| Crystal | Space group | Case | Theory | Mean atomic volume [Å³/atom] | experiment |
|---|---|---|---|---|---|
| Ga₄P₂AsSb | Amm2 | +1.5% [100] uniaxial strain | SevenNet-0 (machine-learned potential) | 23.4 | - |
| PbVO₃ | P4mm | - | MACE-MPA-0 (machine-learned potential) | 14.9 | volume = 13.53 Å³/atom (300 K, diffraction) |
| W₇Mo | P4̄m2 | -1.5% [110] uniaxial strain | EAM (force field) | 16.5 | - |
| Al3BSb4 | P-43m | -1% uniaxial strain along [001] | SevenNet-0 (machine-learned potential) | 26.6 | - |
| monoclinic Ba₂BiTaO₆ | - | - | GGA-PBEsol | 15.7 | - |
| CsTe2Se6 | R-3m | - | r²SCAN | 35.8 | - |
| ScCu₂AlO₄ | P3̄m1 | - | GGA-PBE | 11.7 | - |
| WMoSeTe₃ | P3m1 | (0001) in-plane biaxial strain of -1% | rev-vdW-DF2 | 23.7 | - |